First-principles data

r²SCAN+rVV10 predicts that tetragonal GeK4Se4 (P-421c, #114) has a magnetization M of 0.00 μB/atom. r²SCANh predicts that orthorhombic Mo7O48PoSc16 (Fmmm, #69) has a magnetization M of 0.00 μB/atom. LDA predicts that Zr2Ir (I4/mcm) has a G-modulus of 31 GPa and a Young's modulus of 86 GPa. HSE06 gives orthorhombic AgCd2GaS2Se2 (Fmm2, #42) a calculated VBM–CBM gap of 1.80 eV. r²SCAN predicts that orthorhombic RhTmZn (Pnma, #62) has a ΔE_f of -0.82 eV atom⁻¹. r²SCAN gives Nb3AlN (Cmcm) a G-modulus of 96 GPa and a Young's modulus of 250 GPa. r²SCAN+rVV10 gives hexagonal Nb3S4 (P63/m, #176) a ΔE_f of -1.31 eV atom⁻¹. r²SCANh predicts that spinel CdS4Y2 has a calculated direct gap E_g^dir of 2.17 eV, a calculated E_g (with SOC) of 2.14 eV, a mass per unit volume of 3.91 g cm⁻³ and an E_hull (compound itself excluded from the hull) of -3 meV/atom. As measured, it has a density of 3.94 g/cm³ (spinel, X-ray density). HSE06 predicts that Hg4CdGa2Te8 (I-4m2) has a calculated direct gap E_g^dir of 0.99 eV and a calculated E_g (with SOC) of 0.69 eV. the study of a defect (r²SCAN+rVV10, along one configuration coordinate) predicts that a N-on-O substitution in brownmillerite In2O5Sr2 (Ima2, #46) has a total Huang-Rhys (HR) factor of the defect centre of 20.5 and an acceptor-related photoluminescence bandwidth (room temperature) of 0.54 eV. r²SCAN+rVV10 predicts that orthorhombic CaPb3Se4 (Cmmm, #65) has a magnetization M of 0.00 μB/atom. r²SCAN predicts that triclinic Ba24CoMo7O48 (P-1, #2) has a cell volume per atom of 16.1 A^3/atom. r²SCAN predicts that tetragonal Au5CaMg (I-4m2, #119) has a magnetization M of 0.00 μB/atom. r²SCAN predicts that orthorhombic SnTaTi2 (Cmcm, #63) has an elongation ratio of the Wulff shape of 1.14, a flatness of the equilibrium crystal shape of 1.102, an area fraction of the dominant facet family in the Wulff shape of 34 %, a Wulff-averaged surface energy of 1.86 J m-2, a formation energy of a 5-nanometer particle of -0.031 eV atom⁻¹ and a sphericity of the equilibrium crystal shape of 0.94. rev-vdW-DF2 predicts that rhombohedral In2LaTe4 (R-3m, #166) has a mass per unit volume of 5.45 g cm⁻³, an E_hull (compound itself excluded from the hull) of 137 meV/atom and a total density of states (TDOS) at E_F of 0.48 per eV per atom. HSEsol predicts that monoclinic zinc tungstate has a ΔE_f of -2.02 eV atom⁻¹. In the lab, it shows a formation enthalpy of -1231 kJ/mol (298 K, Kubaschewski's thermochemical tables). r²SCAN gives the (0001) face of rhombohedral C7Ga8Hf (R-3m, #166) (remark: on (0001), next to Ga) an activation barrier E_a for dissociative adsorption of H2(g) calculated with the r2SCAN functional of 0.422 eV, a r2SCAN transition-state energy for H2 dissociation of 0.42 eV and an adsorption energy ΔE_ads of H2 dissociated into neighboring fragments, calculated with r2SCAN of -0.64 eV. r²SCAN predicts that orthorhombic GeTh (Pnma, #62) has a cell volume per atom of 25.9 A^3/atom. Experiment gives GeTh (Fm-3m) a volume of 27.63 Å³/atom (diffraction). HSE06 predicts that monoclinic Ag7O28P8Zn (C2, #5) (remark: the magnetic order is undecided) has a highest magnetic moment on any atom of 0.56 μ_B, a spontaneous magnetization of 0.02 T and a magnetic energy difference ΔE = E_other − E_FM (lowest-energy other order) of -32 meV per magnetic atom. the study of doping limits (r²SCAN, against HSE06's band edges) gives orthorhombic BaLu2O4 (Cmcm, #63) an E_CBM − E_pin for n-type doping of -0.38 eV and a p-type pinning energy relative to the VBM of 0.63 eV. r²SCAN gives tetragonal Ag2HgSe4Si (I-42m, #121) a calculated direct gap E_g^dir of 0.38 eV. r²SCAN+rVV10 predicts that the (0001) face of rhombohedral GeInSe (R-3m, #166) has an ionisation energy of 5.73 eV. r²SCAN+U predicts that VO2(M1) (P21/c) has a ΔE_f of -2.46 eV atom⁻¹. In the lab, it shows a formation enthalpy of -342 kcal/mol for V2O4 (298 K). the study of a defect (r²SCAN, against HSE06's band edges) gives a Si interstitial in orthorhombic As4Cd2Ge (Pnma, #62) a defect formation energy (DFE) with E_F at the center of the band gap, under defect-favoring growth conditions of 3.05 eV and a formation energy of the interstitial with the Fermi level at midgap, referenced to the pure element of 2.68 eV.